PBE gives SnVSe4 (space group Pc) a magnetic moment of 0.2 μB per atom. PBE predicts that CoS (space group P63/mmc) (at 7.5 GPa) has an average DOS within approximately ±0.2 eV of the Fermi level of 0.738 states/eV per atom and a ⟨v_F⟩ of 3.275 10⁵ m/s. PBEsol predicts that the Co-Pd compound Co₇Pd₃ (space group P3m1) has a magnetic moment of 1.3 μB per atom. HSE06@PBE predicts that Ge₂MgN₄Sn (space group Cm) has a theoretical direct gap E_g,dir of 2.086 eV. MACE-MPA-0 (machine-learned potential) gives Cd2ReC2 (space group Imm2) a ΔH_f of 0.9 eV/atom. MACE-MPA-0 (machine-learned potential) predicts that the Ca-Cd-Pt-Zn compound CaCdPt₅Zn₅ (space group P3m1) has a ΔH_f of -0.4 eV/atom. PBEsol predicts that CGeOSn (space group P3m1) (remark: doubtful) has an average DOS within approximately ±0.2 eV of the Fermi level of 0.069 states/eV per atom. MACE-MPA-0+D3(BJ) (machine-learned potential) predicts that cubic LaAlO3 (space group Pm-3m) (+1.5% biaxial strain in the (001) plane) has a volume of 11 A^3/atom. In the lab, unstrained LaAlO3 (Pm-3m) shows a volume of 11.11 Å³/atom (diffraction).